Ba4Ca3ScSb4 [I-42m] by HSE06 hybrid DFT → mean atomic volume 36.1 Å3/atom
TaAu [Cmme], at 10 GPa by DFT (PBEsol) → mean atomic volume 16.5 Å3/atom
Al2BiSbO8 [Immm] by HSE06 hybrid DFT → mean atomic volume 10.6 Å3/atom
ordered Mg0.75Hg0.25S [Cmmm] by PET-OMat-S (machine-learned potential) → mean atomic volume 19.0 Å3/atom
LuInTa2O8 [Cm] by SevenNet-0 (machine-learned potential) → mean atomic volume 14.8 Å3/atom
Co2Si [Fm-3m] by r2SCAN meta-GGA → mean atomic volume 11.9 Å3/atom; vs measured: Co2Si (Pnma): volume 10.89 Å³/atom (diffraction)
CaZnCl4 [I41/a] by PET-MAD-S 1.6 (machine-learned potential) → mean atomic volume 23.4 Å3/atom
HfPtNiZn [F-43m] by PET-OMat-S (machine-learned potential) → mean atomic volume 15.4 Å3/atom
ZnIn4N4S [R3m], under biaxial strain of +1% in the (0001) plane by r²SCAN+SOC → mean atomic volume 16.5 Å3/atom
KLuSe2 [P-3m1], under biaxial strain of +1% in the (10-10) plane by r2SCAN meta-GGA → mean atomic volume 28.6 Å3/atom
LiTaOsPb [F-43m] by r2SCAN meta-GGA → mean atomic volume 16.4 Å3/atom
ordered Ga0.25Al0.75N [Amm2] by DFT (PBEsol) → mean atomic volume 10.7 Å3/atom
VRu2Cd [Fm-3m], at 10 GPa by HSE06 hybrid DFT → mean atomic volume 13.9 Å3/atom
TaW6 [R-3m] by r2SCAN meta-GGA → mean atomic volume 16.1 Å3/atom
CsNaLiAs [R3m] by PET-OMAD-S+D3(BJ) (machine-learned potential) → mean atomic volume 29.1 Å3/atom
Mn3ZnN antiperovskite by DFT-LDA → mean atomic volume 10.1 Å3/atom; vs measured: volume 11.88 Å³/atom (diffraction)